PrCuGa$_{3}$ (space group I4mm) | DFT-r2SCAN | volume: 18.6 Å^3/atom; vs experiment: volume = 18.58 Å³/atom (293 K, diffraction)
LaIn (space group Pmma) | DFT-r2SCAN | volume: 30.1 Å^3/atom
ScMg$_{5}$Au$_{6}$ (space group Immm) | DFT-r2SCAN | volume: 17.9 Å^3/atom
LaY$_{4}$Ag$_{5}$ (space group P4/mmm) | DFT-r2SCAN | volume: 24.6 Å^3/atom